WZnAl$_2$ in I$\bar{4}$m2, No. 119
functional: LDA+SOC
remark: without LO-TO splitting
highest Γ-point phonon frequency: 367 cm-1

Cu$_3$As in Pm$\bar{3}$m, No. 221
functional: HSE06 hybrid DFT
remark: without LO-TO splitting
highest Γ-point phonon frequency: 320 cm-1

LaGe$_5$ in Immm, No. 71, (100) biaxial strain, ε$_∥$ = +2.25%, ε$_⊥$ = 0
functional: DFT (PBEsol)
remark: without LO-TO splitting
highest Γ-point phonon frequency: 200 cm-1

MgRh$_2$NiC in P4/mmm, No. 123, -2.4% (110) biaxial strain
functional: HSE06 hybrid DFT
remark: without LO-TO splitting
highest Γ-point phonon frequency: 590 cm-1

NbMoGe2Si2 in Amm2
functional: DFT (PBEsol)
remark: without LO-TO splitting
highest Γ-point phonon frequency: 343 cm-1

Hf$_6$Nb$_2$CrIn$_3$ in Cmmm, No. 65
functional: PET-OMat-S (machine-learned potential)
remark: without LO-TO splitting
highest Γ-point phonon frequency: 188 cm-1

KBa$_2$TaO$_5$ in Immm, No. 71
functional: MACE-MPA-0 (machine-learned potential)
remark: without LO-TO splitting
highest Γ-point phonon frequency: 634 cm-1

Mg2ZnHg3Se3Te3 in Cm
functional: HSE06 hybrid DFT
remark: without LO-TO splitting
highest Γ-point phonon frequency: 236 cm-1

Pd$_3$InC in Pm$\bar{3}$m, No. 221
functional: DFT (PBEsol)
remark: without LO-TO splitting
highest Γ-point phonon frequency: 443 cm-1

211 MAX phase V$_2$AlC
functional: PET-MAD-S 1.6 (machine-learned potential)
remark: without LO-TO splitting
highest Γ-point phonon frequency: 699 cm-1

B$_2$NP in P3m1, No. 156, P = 4 GPa
functional: DFT (PBEsol)
remark: without LO-TO splitting
highest Γ-point phonon frequency: 978 cm-1

ordered Ga$_{0.4}$Al$_{0.6}$Sb in I$\bar{4}$m2, No. 119
functional: PET-MAD-S 1.6 (machine-learned potential)
remark: without LO-TO splitting
highest Γ-point phonon frequency: 331 cm-1

Ga$_2$AlB$_2$N$_5$ in R3m, No. 160
functional: PET-OMat-S (machine-learned potential)
remark: without LO-TO splitting
highest Γ-point phonon frequency: 1153 cm-1

CaZrN$_2$ in R$\bar{3}$m, No. 166
functional: r2SCAN meta-GGA
remark: without LO-TO splitting
highest Γ-point phonon frequency: 615 cm-1

PtPdSe$_4$ in C2/m, No. 12, +1.5% (100) biaxial strain
functional: r²SCAN+D3(BJ)
remark: without LO-TO splitting
highest Γ-point phonon frequency: 227 cm-1

D019 WCo$_3$, -3% (0001) biaxial strain
functional: HSEsol
remark: doubtful; without LO-TO splitting
highest Γ-point phonon frequency: 381 cm-1

BiGaSeO6 in P312, on the lattice of BiGaTeO6
functional: r2SCAN meta-GGA
remark: without LO-TO splitting
highest Γ-point phonon frequency: 652 cm-1

YCuZn in Cmcm
functional: DFT (PBEsol)
remark: without LO-TO splitting
highest Γ-point phonon frequency: 196 cm-1

AuCrSe$_2$ in R3m, No. 160
functional: PET-OMat-S (machine-learned potential)
remark: without LO-TO splitting
highest Γ-point phonon frequency: 258 cm-1

TaNbRu3 in Cmcm
functional: r2SCAN meta-GGA
remark: without LO-TO splitting
highest Γ-point phonon frequency: 257 cm-1

Sc3CoAu2 in P4/mmm
functional: HSE06 hybrid DFT
remark: without LO-TO splitting
highest Γ-point phonon frequency: 244 cm-1

MgCd4S5 in I-4m2
functional: r2SCAN meta-GGA
remark: without LO-TO splitting
highest Γ-point phonon frequency: 363 cm-1

B$_2$NAs in P$\bar{4}$m2, No. 115, P = 2.5 GPa
functional: DFT (PBEsol)
remark: without LO-TO splitting
highest Γ-point phonon frequency: 843 cm-1

TlAsSe2 in R3m
functional: MACE-MPA-0 (machine-learned potential)
remark: without LO-TO splitting
highest Γ-point phonon frequency: 218 cm-1

Sr3TiAl2O9 in P-3m1
functional: HSE06 hybrid DFT
remark: without LO-TO splitting
highest Γ-point phonon frequency: 769 cm-1

RbBrF$_2$ in P6$_3$/mmc, No. 194
functional: DFT (PBEsol)
remark: without LO-TO splitting
highest Γ-point phonon frequency: 508 cm-1

ordered CaCuSi$_{0.5}$Ge$_{0.5}$ in P$\bar{6}$m2, No. 187
functional: r2SCAN meta-GGA
remark: doubtful: it relaxed to a cell whose proportions differ from the given one's by over 8%; without LO-TO splitting
highest Γ-point phonon frequency: 319 cm-1

Ba$_5$Sb$_2$OTe in P4/mmm, No. 123
functional: HSE06 hybrid DFT
remark: without LO-TO splitting
highest Γ-point phonon frequency: 221 cm-1

hexagonal La2O3 in P-3m1
functional: r²SCAN+D3(BJ)
remark: without LO-TO splitting
highest Γ-point phonon frequency: 445 cm-1
measured: highest zone-centre phonon = 408 cm⁻¹ (single crystal, Raman spectroscopy)

V$_3$B$_4$ in Immm, No. 71
functional: HSE06 hybrid DFT
remark: without LO-TO splitting
highest Γ-point phonon frequency: 938 cm-1

stibnite Sb$_2$S$_3$ in Pnma, No. 62
functional: DFT-LDA
remark: without LO-TO splitting
highest Γ-point phonon frequency: 322 cm-1

CuTlTe$_2$ in I$\bar{4}$2d, No. 122, -1.5% (001) biaxial strain
functional: r2SCAN meta-GGA
remark: without LO-TO splitting
highest Γ-point phonon frequency: 174 cm-1